DFT results

Compound & Symmetry & Case & Method & Remark & Result & lab value \\
\hline
monoclinic AlGa$_7$P$_2$As$_6$ & Cm & - & DFT-PBEsol & - & ΔH$_f$ -0.3 eV atom⁻¹ & - \\
rhombohedral Ga$_2$NP & R3m & - & DFT-PBEsol & - & volume 16 Å^3/atom & - \\
trigonal Si$_2$SnC & P31m & - & DFT-r2SCAN & - & volume 17 Å^3/atom & - \\
rhombohedral Sb & R-3m & - & PBE+D3(BJ) & - & mean density of states in a window of roughly ±0.4 eV centred on E$_F$ 0.233 states/eV per atom & - \\
trigonal WSeTe & P$\bar{3}$m1 & two-dimensional crystal, number of layers: 3 & rev-vdW-DF2 & - & mean nearest-neighbour distance 2.616 angstrom; geometric thickness (center to center of the outermost atoms) 17.15 angstrom; average layer-to-layer distance 6.821 angstrom & - \\
Sn2Si3CGe4 & Imm2 & - & DFT (LDA) & - & mean density of states in a window of roughly ±0.4 eV centred on E$_F$ 0.140 states/eV per atom & - \\
α-Mg$_3$Sb$_2$ & - & - & DFT-r2SCAN & - & lattice parameter along the a axis 4.568 angstrom; length of lattice vector c 7.241 angstrom & a = 4.563, c = 7.234 Å (300 K, synchrotron powder XRD) \\
AlN(11$\bar{2}$0) surface & - & 9.3-Å-thick slab & PBE+D2 & - & calculated minimum direct band gap 2.991 eV & bulk AlN (2H wurtzite, P63mc): band gap 6.3 eV (direct) \\
tetragonal AlIn & P4/mmm & - & DFT (LDA) & doubtful: the cell and its end members may not have kept one structure & alloy formation energy referenced to the Fm$\bar{3}$m phases of aluminum and indium 145.2 meV per atom & - \\
trigonal Pt$_4$S$_3$Se$_5$ & P3m1 & Sb substituting for Pt (site 4 of 4), 1 out of 12 & rev-vdW-DF2 & - & lattice parameter along the a axis 3.704 angstrom; length of lattice vector c 20.34 angstrom; average bond length at the dopant site (6 nearest neighbors) 2.731 angstrom; lattice volume change on a per-atom basis 2.311 % & - \\
alpha-PbO & - & neutral vacancy on the O sublattice, 32-atom supercell at -1.5% (001) epitaxial strain & rev-vdW-DF2 & - & calculated widest band gap in the vicinity of the Fermi level 0.330 eV; calculated highest occupied to lowest unoccupied eigenvalue gap 0.131 eV & undoped PbO (litharge (α, tetragonal), P4/nmm): band gap 1.9 eV \\
Al2CS & P3m1 & - & HSE06@PBE & - & calculated bandgap 2.6 eV & - \\
cubic Li$_3$As & Fm$\bar{3}$m & neutral vacancy on the As sublattice, 64-site supercell & DFT-PBE & - & average outward displacement of the defect's nearest neighbors -0.004 angstrom; maximum atomic displacement in the host lattice 0.169 angstrom & - \\
monoclinic AgAl$_3$ & C2/m & - & DFT-PBE & - & minimum distance between any two atoms 2.813 angstrom & - \\
rhombohedral Ge$_3$Si$_3$N$_8$ & R$\bar{3}$m & neutral Ge antisite on the Si site (4-fold site), 28-site supercell, all Δμ = 0 relative to the elemental phases & DFT (LDA) & - & formation energy 1.9 eV & - \\
Hf2S3Se & Cm & sheet, 2 layers & DFT (LDA) & - & calculated minimum direct band gap 0.815 eV & - \\
trigonal SnGe$_2$SSe$_2$(11$\bar{2}$0) surface & P3m1 & 5.9-Å-thick slab & DFT-PBEsol & - & valence band maximum below the vacuum level 4.6 eV & - \\
tetragonal ZrSiO$_4$(100) surface & I$\bar{4}$m2 & 3.8-Å-thick slab & rigid-ion Morse (force field) & - & surface energy per unit area 1.6 J m⁻² & - \\
TiSi$_2$ & - & (100)-oriented slab, approximately 7 Å thick, with Zr on the outermost Ti sites & DFT-PBEsol & - & mean density of states in a window of roughly ±0.2 eV centred on E$_F$ 0.651 states/eV per atom & - \\
monoclinic La$_2$ScInO$_6$(010) surface & P2$_1$/c & 5.9-Å-thick slab & DFT-PBEsol & - & calculated minimum direct band gap 2.846 eV & - \\
rhombohedral Bi2Se3 & R-3m & sheet, 2 layers & PBE+D3(BJ) & - & calculated bandgap 0.5 eV & Bi2Se3 (tetradymite-type layered, R-3m): optical gap 0.58 eV (few layers, film, 4 layers, optical absorption) \\
TiO$_2$(B) & - & (001)-oriented surface, 12.5-Å-thick slab & PET-OMat-S (machine-learned potential) & - & surface energy per unit area 0.4 J m⁻² & TiO2 (rutile, P42/mnm): mean surface energy 2.2 J/m² (anhydrous surface) \\
TaMo & Cmmm & (100) surface, 8.1 Å film & DFT-PBE & - & work function φ 3.9 eV & - \\
orthorhombic ZrTiNbN$_3$(010) surface & Imm2 & 4.4-Å-thick slab & DFT-PBEsol & - & surface energy per unit area 1.5 J m⁻² & - \\